Simulation summary

Compound	Symmetry	Case	Method	Remark	Calculated band-gap energy [eV]	measured
(001)-oriented Ir1 P1 Te1 surface	Pbca	film thickness 12.2 Å	DFT-HSE06	-	1.13	-
(10-10)-oriented As1 Ba3 Na3 Sb2 surface	P-62m	film thickness 7.2 Å	DFT-HSE06	-	0.72	-
B8 Os1 Pu2 Ru1	Amm2	-	HISS	not the ground state	0.00	-
Au1 Bi1 Ca1 Se3	P21/m	-	SCAN+rVV10	doubtful: so small a gap may close between the k-points	0.02	-
Al3As2Sb	P63mc	(10-10) surface, 3.6 Å film	GW (G₀W₀@r²SCAN)	-	3.44	-
C4 Cr2 Nb1 Ta1	R-3m	-	DFT-HSE06	-	0.00	-
(100)-oriented Co5 Pt4 surface	I4/mmm	film thickness 7.8 Å	DFT-HSE06	-	0.00	-
(110)-oriented Ni4 Si1 surface	I4/m	film thickness 7.7 Å	HSEsol	-	0.00	-
TaReSi	P-62m	(10-10) surface, 17.8 Å film	MS1	-	0.00	bulk TaReSi (Ima2): band gap 0 eV (a metal, no gap)
Ti6Sn2O	Fm-3m	-	DFT-HSE06	-	0.00	-
Ag1 Cu1 La1 Y1	-	(110) thin film, approximately 8 Å thick, with Zn on the outermost Ag sites	HSE12s	-	0.00	-
La4GaSb	C2/c	(100) surface, 12.3 Å film	HISS	-	0.00	-
Ir5 Ta1	Cmmm	-	HSE03	-	0.00	-
(11-20)-oriented Al5 As1 P1 Sb3 surface	R3m	film thickness 4.2 Å	HSE12	-	2.58	-
(010)-oriented Ba1 In1 Pd1 surface	C2/m	film thickness 9.5 Å	MS1	-	0.00	-
CaBiSbO6	P312	-	DFT-r2SCAN	-	2.10	-
(001)-oriented S1 Sb4 Sc5 surface	I4/mmm	film thickness 14.2 Å	DFT-HSE06	-	0.00	-
(10-10)-oriented Ca1 Sn2 Te3 surface	P-3m1	film thickness 3.9 Å	DFT-r2SCAN	-	0.71	-
(110)-oriented La1 Mg2 Pd1 surface	Cmcm	film thickness 11.9 Å	r²SCAN+SOC	-	0.00	-
(110)-oriented Br4 Cs2 F2 Ta1 surface	C2/m	film thickness 6.1 Å	WC	-	0.00	-
In2HfCl2Br4	C2/m	-	HISS+SOC	-	4.00	-
S6 Se1 Te1 Zn8	Pm	-	B1WC	-	1.71	-
(10-10)-oriented Co3 Si2 surface	P-3m1	film thickness 9.7 Å	DFT-HSE06	-	0.00	-
(11-20)-oriented Cd3 Mg1 Se3 Te1 surface	P3m1	film thickness 8.7 Å	HISS	-	2.72	-
cobaltite (CoAsS)	-	(010) surface plane, film thickness 5.5 Å	PBEsol+U	-	0.49	bulk CoAsS (cobaltite, Pca21): band gap 0.6 eV (298 K)
SrAuBi	P-6m2	(11-20) surface, 9.5 Å film	HLE17	-	0.00	-
Ga2Si2O7	P21/c	(010) surface, 9.4 Å film	BEEF-vdW	-	2.69	-
Pt3 Se10 Zr2	C2/m	freestanding sheet, 2-layer	HSE06+D3(BJ)	-	1.19	-
(010)-oriented Cu2 Ge1 O3 surface	Cc	film thickness 5.3 Å	DFT-PBEsol	-	1.20	-
Ga8 S5 Se3	Cm	-	HLE17	-	1.94	-
Sr2ZrTiO6	I4/m	(100) surface, 11.2 Å film	DFT-HSE06	-	4.51	-
(101)-oriented Ca3 La4 surface	I4/mmm	film thickness 3.7 Å	DFT-HSE06	-	0.00	-